Simulation summary

orthorhombic CoVSe4 (Cmmm), under 10 GPa pressure by AM05 => volume 17 Å³ per atom
fluorite-type CoSi2 (Fm-3m), -1.2% uniaxial strain along [111] by CHGNet 0.3.0 (machine-learned potential) => volume 13 Å³ per atom [observed: unstrained CoSi2 (Fm-3m): volume 12.87 Å³/atom (diffraction)]
monoclinic HfZrW2S8 (C2/m) by PBE => volume 20 Å³ per atom
rock salt SnAs (Fm-3m) by LDA => volume 23 Å³ per atom
tetragonal Sr2HfTaO6 (P4/mmm) by MACE-MPA-0 (machine-learned potential) => volume 14 Å³ per atom
CoNi3Si8 (P4/mmm) by LDA => volume 13 Å³ per atom
SiGe3 (P63mc) by PBE => volume 23 Å³ per atom
orthorhombic Pb3CdTe4 (Imma), -0.8% equibiaxial strain in (100) by PET-OMAD-S (machine-learned potential) => volume 31 Å³ per atom
orthorhombic SrCa2V2O7 (Cmcm) by PBE+U => volume 12 Å³ per atom
rhombohedral GeTe, -1.5% equibiaxial strain in (11-20) by PBE => volume 27 Å³ per atom [observed: unstrained GeTe (Fm-3m): volume 27.16 Å³/atom (diffraction)]
tetragonal perovskite BaTiO3 by PET-OMAD-S (machine-learned potential) => volume 13 Å³ per atom [observed: volume 12.81 Å³/atom (298 K, diffraction)]
orthorhombic SnGe2SiO8 (Imm2), under 12 GPa pressure by LDA => volume 9 Å³ per atom
YAl3N4 (Pm-3m) by PBE => volume 11 Å³ per atom
In3Ga2Sb4As (R3m) by PBE => volume 33 Å³ per atom
monoclinic HfZrTi2O8 (Pm), +0.8% equibiaxial strain in (001) by PBE => volume 19 Å³ per atom
A15 V3Sn, +1% equibiaxial strain in (001) by PET-OMat-S (machine-learned potential) => volume 15 Å³ per atom [observed: unstrained V3Sn (Pm-3n): volume 15.44 Å³/atom (diffraction)]
fcc In by PBEsol => volume 25 Å³ per atom [observed: In (I4/mmm): volume 26.02 Å³/atom (diffraction)]
orthorhombic PdAu (Imma) by r2SCAN => volume 16 Å³ per atom
monoclinic Au4Ag (C2/m), [010] axis strained uniaxially by +1% by EAM (force field) => volume 17 Å³ per atom
cubic Na3YBr6 (Fm-3m), under 4 GPa pressure by r2SCAN => volume 30 Å³ per atom
Mo, under 20 GPa pressure by r2SCAN+rVV10 => volume 15 Å³ per atom [observed: Mo (Im-3m) at ambient pressure: volume 15.57 Å³/atom (diffraction)]
orthorhombic HfNbTi2Si4 (Pmmm) by PBEsol => volume 15 Å³ per atom
monoclinic HfPtS2Te2 (Pm) by rev-vdW-DF2 => volume 24 Å³ per atom
monoclinic W3Re (P2/m) by EAM (force field) => volume 15 Å³ per atom
ZnO by PET-OMAD-S (machine-learned potential) => volume 12 Å³ per atom [observed: volume 11.90 Å³/atom (293 K, diffraction)]
orthorhombic ordered TiGa0.5Al0.5 (Pmmm), -1% equibiaxial strain in (001) by PET-OMAD-S (machine-learned potential) => volume 15 Å³ per atom
LiMn2O4 (Imma) by PET-OMat-S (machine-learned potential) (remark: not the ground state) => volume 10 Å³ per atom [observed: LiMn2O4 (Fd-3m): volume 10.01 Å³/atom (diffraction)]
orthorhombic ZrTaSiGe (Pmmm), under 12 GPa pressure by PBE => volume 16 Å³ per atom
monoclinic CoNi3Ge2Si2 (Pm) by PBEsol => volume 12 Å³ per atom
L12 LaPb3, +2% equibiaxial strain in (001) by r2SCAN+SOC => volume 31 Å³ per atom [observed: unstrained LaPb3 (Pm-3m): volume 30.16 Å³/atom (diffraction)]
rhombohedral HfMoCN (R3m) by PET-OMat-S (machine-learned potential) => volume 11 Å³ per atom
BAl2P2As (Imm2) by PBEsol => volume 18 Å³ per atom